PBEsol+DMFT at 600 K, paramagnetic run on MoHf₃Mn₂N₃ (No. 67), double counting: following, bands: pbesol, kelvin: 600 finished: paramagnet's gap by DMFT = 0.0 eV, mass enhancement by DMFT = 3.06, electronic heat capacity coefficient γ by DMFT, per formula unit = 33.6 mJ/(mol K²), lasting local moment by DMFT = 1.82 μB, instantaneous local moment by DMFT = 2.71 μB
r²SCAN run on In₃YN₄ (No. 31) finished: volume = 16.2 Å³/atom
r²SCAN run on RhFe₂ (No. 164) finished: volume = 12.9 Å³/atom
r²SCAN run on Au₂PtO₅ (No. 11) finished: volume = 15.2 Å³/atom
rev-vdW-DF2 run on Sn₂LiAs₂ (No. 166) finished: energy of formation = -0.28 eV/atom
r²SCAN run on Ru₃CoAs₈ (No. 10) finished: net moment = 0.00 μB/atom
r2SCAN+U run on ZrPd₂CoO₆ (No. 65) finished: density = 6.60 g/cm³, energy above competing phases = 106 meV/atom
r²SCAN run on monoclinic Cu₂GeS₃ (No. 9) finished: energy of formation = -0.41 eV/atom; vs experimental value: formation enthalpy -213.7 kJ/mol (298 K, EMF with Cu4RbCl3I2 solid electrolyte)
r²SCAN run on AgScMoO5 (Cmce) finished: volume = 17.0 Å³/atom
r²SCAN run on Ru₂VTa (No. 225) finished: density = 12.16 g/cm³, energy above competing phases = 45 meV/atom, cohesive energy = 6.65 eV/atom, states at Fermi level = 0.22 per eV per atom
r²SCAN run on Ti₃Sc₅Mg₄S₁₆ (No. 166) finished: calculated band gap = 0.14 eV
r2SCAN+rVV10 run on PdFeSb₄ (No. 10) finished: density = 8.30 g/cm³, energy above competing phases = 25 meV/atom, cohesive energy = 3.58 eV/atom, states at Fermi level = 0.19 per eV per atom
r2SCAN+U run on V₅SiO₈ (No. 216) (remark: the magnetic order is undecided) finished: net moment = 0.00 μB/atom
r²SCAN run on BeCoMn₂ (No. 136) finished: shear modulus = 78 GPa, Young's modulus = 190 GPa
r²SCAN run on Y2Mn3Al (R-3m), (0001) surface finished: surface energy = 1.45 J/m2
r²SCAN run on Ti₂ZrN₄ (No. 63) finished: energy of formation = -1.73 eV/atom
r²SCAN run on RuCu₃O₅ (No. 10) finished: largest atomic moment = 0.82 μB, magnetisation = 0.00 T, size of the spin polarisation at Fermi level = 30 %
GGA-PBEsol run on RuCo₄La (No. 65) finished: shear modulus = 46 GPa, Young's modulus = 125 GPa
r2SCAN+rVV10 run on PtSi₂As₄ (No. 2) finished: calculated least direct gap = 0.87 eV
r2SCAN+U run on NiCu₃O₆ (No. 73) finished: largest atomic moment = 1.20 μB, magnetisation = 0.11 T, size of the spin polarisation at Fermi level = 24 %
r²SCAN run on ZnRe₃Zr₂ (No. 166) finished: density = 13.13 g/cm³, energy above competing phases = 19 meV/atom, cohesive energy = 6.30 eV/atom, states at Fermi level = 0.50 per eV per atom
r²SCAN run on Pd6CuCd5 (Immm) finished: energy of formation = -0.40 eV/atom
HSE run on perovskite TaLaON₂ (No. 74) finished: calculated band gap = 1.36 eV; vs experimental value: TaLaON2 (perovskite): optical gap 2.0 eV (powder, from absorption onset wavelength, diffuse reflectance)
r²SCAN run on Y4AgGa3 (Amm2) finished: largest atomic moment = 0.10 μB, magnetisation = 0.05 T, size of the spin polarisation at Fermi level = 18 %, lead of parallel spins over the best other order = 4 meV per magnetic atom
r²SCAN run on (10-11) Ti₄SiN₃ surface (No. 194) finished: surface energy = 1.93 J/m2
r2SCAN+U run on W₂LaCaO₇ (No. 15) finished: shear modulus = 87 GPa, Young's modulus = 224 GPa
r²SCAN run on MgCoC (P3m1) finished: energy of formation = 0.08 eV/atom
r2SCAN+rVV10 run on InBi₃Se₆ (No. 156) finished: net moment = 0.00 μB/atom
r2SCAN+U run on SrTi11O20 (P-1) finished: largest atomic moment = 0.62 μB, magnetisation = 0.00 T
r²SCAN run on Sn₂SrSb₂As₂ (No. 166) finished: volume = 29.0 Å³/atom
r²SCAN run on Ni₂TcB₂ (No. 59) finished: net moment = 0.00 μB/atom
r²SCAN run on LiAl2H7 (C2/c) (remark: the crystal is unstable) finished: energy to give off H2 = 0.14 eV per molecule